Ni$_{3}$Zn$_{3}$Sb$_{4}$O$_{16}$ in P2$_{1}$/c, no. 14 by r²SCAN+U -> volume 11.4 Å^3/atom
Ti$_{3}$ZrN in Cmcm, no. 63 by r²SCAN -> volume 16.0 Å^3/atom
VScO in P4/nmm, no. 129 by r²SCAN -> volume 12.1 Å^3/atom
Cd$_{2}$HgTe$_{3}$ in Cmc2$_{1}$, no. 36 by r²SCAN -> volume 35.4 Å^3/atom
CuRh$_{2}$Pr$_{2}$ in C2/c, no. 15 by r²SCAN -> volume 20.9 Å^3/atom
NbLaSi in P4/nmm, no. 129 by rev-vdW-DF2 -> volume 22.6 Å^3/atom
Ti$_{7}$AlN$_{8}$ in Fm-3m, no. 225 by r²SCAN -> volume 9.3 Å^3/atom
CdPd in P4/mmm, no. 123 by r²SCAN -> volume 16.9 Å^3/atom [expt.: volume 16.64 Å³/atom (diffraction)]
CuSr$_{2}$O$_{2}$Cl in R-3m, no. 166 by r²SCAN+U+rVV10 -> volume 21.0 Å^3/atom [expt.: CuSr2O2Cl (P3121): volume 21.34 Å³/atom (diffraction)]
K$_{3}$Nb$_{3}$O$_{12}$B$_{2}$ in P31m, no. 157 by r²SCAN -> volume 13.3 Å^3/atom [expt.: volume 13.16 Å³/atom (diffraction)]
SrZnCoP$_{2}$O$_{8}$ in P-1, no. 2 by r²SCAN+U -> volume 11.9 Å^3/atom
ordered Cd$_{0.75}$Zn$_{0.25}$S in P-43m, no. 215 by HSEsol -> volume 23.2 Å^3/atom
SbTeS$_{3}$ in P2$_{1}$/m, no. 11 by r²SCAN+rVV10 -> volume 26.8 Å^3/atom
AgSCN in R3m by HSE -> volume 23.6 Å^3/atom [expt.: AgSCN (C2/c): volume 18.00 Å³/atom (293 K, diffraction)]
Cd3Te2S in Cmc21 by r²SCAN+rVV10 -> volume 31.1 Å^3/atom
FeCuLuBaO$_{5}$ in P4mm, no. 99 by r²SCAN -> volume 12.6 Å^3/atom [expt.: volume 12.58 Å³/atom (diffraction)]